Crystal	Symmetry	System	observed	Theory	V/N [Å³ per atom]
rubidium niobate	P4mm	-	RbNbO3 (P-1): volume = 17.24 Å³/atom (diffraction)	DFT-r2SCAN	16.2
YPd6Zn	P4/mmm	-	-	DFT-r2SCAN	15.9
Hf2 In3 Mg1	P4/mmm	-	-	r2SCAN+D3(BJ)-ATM	21.4
Hf2 Se5 Sn1 Te1	Cm	-	-	rVV10	27.7
ordered CaCu2Se1.5S0.5	Cm	-	-	r2SCAN+rVV10	18.6
Co3 Ga1 Mg2	R-3m	(0001) plane strained biaxially by +2%	-	DFT-PBEsol	13.8
Al1 Hf1 Ti6	P-6m2	-	-	mBEEF	17.4
alpha-tungsten monocarbide	-	-	volume = 10.38 Å³/atom (300 K, diffraction)	TM	10.4